DFT results

r2SCAN+rVV10 run on CaMg2Cl6 (P-31m, No. 162), (0001)-oriented surface finished: surface energy = 0.09 J m-2
PBEsol run on Si: the Si(001) surface with 1 As, 1 Si and 2 H added, structure d46e4f finished: energy referenced to the starting point = -2.76 eV
a hybrid's calculation of manganese's light (HSE06 ΔSCF on r2SCAN+U's structure, scaled to measurement) run on BaZnCl4 (Pbcn) finished: Mn²⁺ emission energy = 1.99 eV
DFT (r2SCAN) run on Er2MgCu2 (P4/mbm) finished: density = 7.80 g/cc, formation energy ΔE_cp relative to the most competing phases = -17 meV/atom, N(E_F) = 0.96 per eV per atom
r2SCAN+rVV10 run on Ta2NbBi (P4/mmm) finished: net spin moment = 0.00 μB/atom
DFT-PBEsol run on Si(111) with mixed Br/CN/I termination (1/3 ML each) under −2% strain (remark: counted from the hydrogen-terminated face) finished: surface stress change = -0.717 N/m
DFT (r2SCAN) run on MgCuGa (Cmcm, No. 63) finished: net spin moment = 0.00 μB/atom
HSE (33% exact exchange) run on magnesium-doped c-GaN with a doping level of 10^15 cm⁻³, grown in 10^0 bar of hydrogen at 1000 °C (anion share 1) and post-annealed at 1000 °C (remark: hydrogen from H2 or its compound with the anion, whichever gives it the lower chemical potential) finished: E_A − E_V = 0.351 eV
RPBE run on YZr2W3Re3 (P-3m1, No. 164), (0001)-oriented surface finished: ΔE_O (RPBE) = -2.46 eV
DFT (r2SCAN) run on Nb3Os2CuSn3 (Imm2) finished: elastic shear modulus = 70 GPa, Young's modulus of elasticity = 184 GPa
DFT (r2SCAN) run on L13 Pt3Cu finished: volume per atom = 14.5 Å³ per atom
DFT (r2SCAN) run on Ir3Ga (Pm-3m, No. 221) finished: net spin moment = 0.00 μB/atom
r2SCAN+rVV10 run on ScAlN2 (P6_3mc, No. 186) finished: calculated band gap E_g = 3.29 eV
DFT-PBEsol run on TlPbErO3 (Pnma, No. 62) finished: ΔE_f = -2.02 eV per atom
DFT-PBE run on CsZrRh5As2 (P4/mmm, No. 123) finished: volume per atom = 20.5 Å³ per atom
DFT (r2SCAN) run on LaLuMg2 (Fm-3m, No. 225) finished: net spin moment = 0.00 μB/atom
hybrid DFT (HSE06) run on YGa3Br6 (R3) finished: calculated band gap E_g = 3.72 eV
r2SCAN+rVV10 run on Li2PbF6 (lithium hexafluoroplumbate(IV)) (P-31m, No. 162) finished: density = 5.60 g/cc, formation energy ΔE_cp relative to the most competing phases = -79 meV/atom, energy of cohesion = 3.97 eV per atom
DFT (r2SCAN) run on Al2O3: α-Al2O3 with 1 Hf and 1 Mg added, and 3 Al removed, in charge state −1, structure ce3e67 finished: energy referenced to the starting point = -0.37 eV
r2SCAN+rVV10, harmonic run on ThSiTe (I4/mmm, No. 139) finished: softest optical mode frequency at the Γ point (r2SCAN, negative for an unstable mode) = -199 1/cm, r2SCAN maximum zone-center phonon frequency without the nonanalytic correction = 304 1/cm, ω_min at cell-doubling q-points (r2SCAN, negative if imaginary) = -194 1/cm, phonon ω_min (r2SCAN, negative if imaginary, else 0) = -199 1/cm, maximum phonon frequency (r2SCAN) = 304 1/cm
B3LYP-D3(BJ) saddle energies with OrbMol vibrations in Eyring rates run on HF with O=C(O)C(F)Cl at 170 °C and 5000 Pa (remark: the pressure is the additive's, beside 1,000 Pa of HF) finished: share of the nitride etch rate (ER) from the helper molecule = 0.99, log10 selectivity towards nitride = 6.33
r2SCAN+rVV10 run on CdSn2Cl6 (R-3m), (0001) surface, another cut finished: surface energy = 0.10 J m-2
r2SCAN+rVV10 run on defect chalcopyrite CdGa2S4 (I-4), neutral Cd vacancy finished: vacancy-induced Δμ_tot = 0.00 Bohr magnetons
DFT (r2SCAN) run on L12 TiIr3 (Pm-3m) finished: volume per atom = 14.3 Å³ per atom; vs experiment: volume 14.36 Å³/atom (diffraction)